How well do first-principles methods describe C4H6MnO6 (P212121)?

Volume: calculated: r2SCAN+U+rVV10 9.32 Å³/atom | measured: 9.54 Å³/atom (173 K, diffraction)